{"formula": "KThF4", "sg": "Pm", "xc": "r2SCAN meta-GGA", "V/N [Å³/atom]": 15.6}
{"formula": "Sr2Co2O5", "sg": "Cc", "measured": "Sr2Co2O5 (Ima2): volume 13.36 Å³/atom (diffraction)", "xc": "r2SCAN meta-GGA", "V/N [Å³/atom]": 13.4}
{"formula": "Na2S2O7", "sg": "C2", "measured": "Na2S2O7 (P-1): volume 12.47 Å³/atom (diffraction)", "xc": "DFT (PBEsol)", "V/N [Å³/atom]": 13.7}
{"formula": "UPt2GaGe", "sg": "Cmme", "xc": "r2SCAN meta-GGA", "V/N [Å³/atom]": 18.8}
{"formula": "BaSi6", "sg": "Cmcm", "measured": "volume 19.84 Å³/atom (293 K, diffraction)", "xc": "r2SCAN meta-GGA", "V/N [Å³/atom]": 20.1}
{"formula": "Sr2Si5", "sg": "Amm2", "xc": "r2SCAN meta-GGA", "V/N [Å³/atom]": 22.4}
{"formula": "NaSH", "sg": "R3m", "xc": "r2SCAN meta-GGA", "V/N [Å³/atom]": 16.9}
{"formula": "YMgTl", "sg": "P63mc", "measured": "YMgTl (P-62m): volume 24.92 Å³/atom (diffraction)", "xc": "r2SCAN meta-GGA", "V/N [Å³/atom]": 25.3}
{"formula": "IrCu3Al6", "sg": "P3m1", "xc": "r2SCAN meta-GGA", "V/N [Å³/atom]": 14.9}
{"formula": "Rb2PoCl6", "sg": "P42/m", "xc": "r2SCAN+rVV10", "V/N [Å³/atom]": 35.8}
{"formula": "EuCrN3", "sg": "Pm-3m", "xc": "DFT (PBE)", "V/N [Å³/atom]": 10.9}
{"formula": "NiAsSe", "sg": "P213", "measured": "volume 16.66 Å³/atom (diffraction)", "xc": "DFT (PBE)", "V/N [Å³/atom]": 16.9}
{"formula": "BaHfSe3", "sg": "Pnma", "xc": "r2SCAN+rVV10", "V/N [Å³/atom]": 27.1}
{"formula": "Cs2PbF6", "sg": "Amm2", "xc": "HSEsol", "V/N [Å³/atom]": 19.4}
{"formula": "Li4Fe3AlO8", "sg": "R-3m", "xc": "r2SCAN+U", "V/N [Å³/atom]": 8.9}
{"formula": "CaBe2Ge2-type UCo2P2", "xc": "r2SCAN meta-GGA", "V/N [Å³/atom]": 13.9}